First-principles data

## orthorhombic MoSrO3 (space group Imma), +1.5% uniaxial strain along [001], other dimensions held
r2SCAN meta-GGA results
remark: doubtful
DOS near E_F (about ±0.2 eV): 0.412 states/eV per atom

## orthorhombic AlZr3N (space group Cmcm), +1.5% uniaxial strain along [001]
DFT (PBEsol) results
V/N: 17.2 Å³ per atom

## NiSn8 (space group P-62m)
PBEsol+DMFT results
largest screened d-shell local moment in the paramagnetic phase: 0.027 μB
max. instantaneous d moment: 0.964 μB
ratio of the quasiparticle effective mass to the band mass: 1.034

## In2CuAu3Sn3 (space group P3m1)
vdW-DF3-opt2 results
remark: doubtful
DOS near E_F (about ±0.2 eV): 0.307 states/eV per atom

## B20 CrGe (space group P2_13), -3% biaxial strain in the (001) plane
DFT (PBEsol) results
V/N: 12.5 Å³ per atom

## BaMn2F6 (space group P-31m), on the lattice of PbMn2F6
PBEsol+U results
largest atomic spin magnetic moment: 4.659 μB

## cubic ZrO2 (space group Fm-3m)
DFT-LDA results
remark: doubtful: it includes the strain energy of another functional's geometry
ΔE relative to Pbcn: -30.47 meV/atom

## trigonal Sr4Au4AsPBi2 (space group P3m1)
r2SCAN meta-GGA results
V/N: 27.2 Å³ per atom

## trigonal Mo2W2Se3Te5 (space group P3m1), -1.5% biaxial strain in the (0001) plane
r²SCAN+rVV10 results
strain energy E_s: 6.329 meV/atom
mean in-plane stress (negative in compression): -2.846 GPa

## AgAuGa2Se8 (space group P-1)
MACE-MPA-0 (machine-learned potential) results
Voigt–Reuss–Hill shear modulus: 13.61 GPa
Hill-averaged Young's modulus: 36.03 GPa
ν_VRH: 0.323
polycrystalline longitudinal elastic wave velocity v_l: 2.884 km/s
speed of sound (shear waves, polycrystal): 1.474 km/s
θ_D from elastic constants: 171.0 K

## trigonal H8TiAs2F6 (space group P-3m1)
DFT-LDA results
remark: doubtful
harmonic mean of the directional hole effective masses: 9.161 m_0

## MoCr4In (space group F-43m)
RPA@r²SCAN results
formation enthalpy: 0.13 eV atom⁻¹

## monoclinic Al2InBAs4 (space group Cm)
DFT (PBEsol) results
formation enthalpy: -0.08 eV atom⁻¹

## monoclinic PbSrBa2S4 (space group P2/m)
DFT-LDA results
V/N: 28.4 Å³ per atom

## Mg7MnO8 (space group P4/mmm), +1% uniaxial strain along [110]
LDA+U results
largest atomic spin magnetic moment: 4.134 μB

## orthorhombic Pd2BaSi (space group Pmmn)
DFT (PBEsol) results
V/N: 22.1 Å³ per atom

## Hg3Ni4Si (space group P4/mmm), at 9 GPa
GAM results
DOS near E_F (about ±0.2 eV): 0.434 states/eV per atom

## trigonal CoRuAcO6 (space group P312), -1% biaxial strain in the (10-10) plane
DFT (PBEsol) results
V/N: 12.7 Å³ per atom

## monoclinic SrN (space group C2/m)
r2SCAN meta-GGA results
DOS near E_F (about ±0.2 eV): 0.500 states/eV per atom

## monoclinic NbGaO4 (space group C2/m), +1.5% biaxial strain in the (001) plane
DFT (PBEsol) results
remark: doubtful
harmonic mean of the directional hole effective masses: 2.730 m_0

## tetragonal CdCsCl2Br (space group P4/mmm)
r2SCAN meta-GGA results
Voigt–Reuss–Hill shear modulus: 16.15 GPa
Hill-averaged Young's modulus: 41.79 GPa
elastic constant C11: 60.74 GPa
elastic constant C12: 23.38 GPa
elastic constant C13: 18.96 GPa

## orthorhombic AlGaSe3 (space group Cmc2_1), -1% uniaxial strain along [001]
r²SCAN+D3(BJ) results
effective mass of electrons: 0.21 m_0

## cubic GaScBr6 (space group Fm-3m)
TASK results
effective mass of electrons: 0.44 m_0

## rock-salt ScN (space group Fm-3m)
r2SCAN meta-GGA results
remark: without LO-TO splitting
ω_max(Γ): 306 cm^-1
experiment: ScN (Fm-3m): highest zone-centre phonon = 340.7 cm⁻¹ (film, spectroscopic ellipsometry)